DFT results

With rVV10, we obtain for GeSb2S2Te2 (space group R3m) (+3% biaxial strain in the (0001) plane) a strain normal to the (0001) plane of -3.254 %.
With DFT-PBEsol, we obtain for GaAlNP (space group Pmm2) (+1.5% uniaxial strain along [100]) (remark: doubtful) a density of states within about 0.2 eV of the Fermi level of 0.036 states/eV per atom.
With DFT (LDA), we obtain for ordered In0.75Ga0.25Sb (space group P-43m, #215) a volume of 32 Å³/atom.
With DFT-PBEsol, we obtain for CuO (space group P42/mmc) a density of states within about 0.2 eV of the Fermi level of 0.557 states/eV per atom, a mean Fermi velocity of 2.983 10⁵ m/s, a shear modulus (Hill average) of 23.35 GPa, a Young's modulus (Hill average) of 66.88 GPa, an elastic constant C11 of 220.8 GPa and an elastic constant C12 of 87.98 GPa. When CuO (C2/c) is measured, the shear modulus is 47 GPa (polycrystal, measured elastic data extrapolated to full density) and the Young's modulus is 125 GPa (polycrystal, measured elastic data extrapolated to full density).
Calculations on NiGe (nickel monogermanide) (space group F-43m, #216) with DFT (LDA) yield a volume of 17 Å³/atom. In the lab, NiGe (Pnma) shows a volume of 13.40 Å³/atom (diffraction).
With vdW-DF2, we obtain for Mg3CdSnSiO8 (space group R3m, #160) (remark: doubtful) a hole mass (harmonic mean over directions) of 1.545 m_e.
With DFT-PBEsol, we obtain for Mn5CdSe (space group P4/mmm, #123) (+0.8% biaxial strain parallel to (001)) a volume of 14 Å³/atom.
With DFT-PBEsol, we obtain for an atomically thin sheet of SnZnPCl (remark: doubtful) an ionization potential of 4.8 eV.
Calculations on GaAl2N3 (space group Cm) (+1% uniaxial strain along [100]) with HSE06@PBE yield a calculated band gap of 4.4 eV. In the lab, GaAl2N3 (alloy, P63mc) shows a band gap of 4.87 eV (film, optical transmittance and reflectance).
Calculations on Hg2TeS (space group R-3m) (on the lattice of Pb2TeS) with DFT-PBEsol yield a mean distance to the nearest neighbour of 3.038 Å and a mean distance from the Hg site to its 6 nearest neighbours of 3.087 Å.
With DFT-PBE, we obtain for NiCuAl2 (space group P4/mmm) (+1% biaxial strain in the (100) plane) a volume of 13 Å³/atom.
Calculations on LuGaO3 (space group P63/mmc) (-1.6% biaxial strain in the (11-20) plane) with PET-MAD-S 1.6 (machine-learned potential) yield an energy relative to the unstrained cell of 5.364 meV/atom and a mean in-plane stress, positive in tension of -4.489 GPa.
With PBE+U, we obtain for BaNi2Al2O7 (space group P-1, #2) a magnetic moment of 0.0 μB/atom.
Calculations on B2NP (space group P-6m2) (at 4.5 GPa) with rev-vdW-DF2 yield a hole mass (harmonic mean over directions) of 0.099 m_e.
Calculations on K2SnBr6 (potassium hexabromostannate(IV)) (space group Fm-3m, #225) (external pressure of 2 GPa) with DFT (LDA) (remark: doubtful) yield a hole mass (harmonic mean over directions) of 0.788 m_e.
Calculations on ReSTe (space group P-3m1, #164) with PBE+D3(BJ) (remark: without LO-TO splitting) yield a highest zone-center phonon of 399 cm-1.